Simulation summary

When YAl₂Ge₂ (P-3m1, #164) is calculated with GGA-PBEsol, the volume per atom is 20 A^3/atom. Experiment gives it a volume of 20.52 Å³/atom (diffraction).

When SnGeSe₃S (P1, #1) is calculated with GGA-PBEsol, the volume per atom is 28 A^3/atom.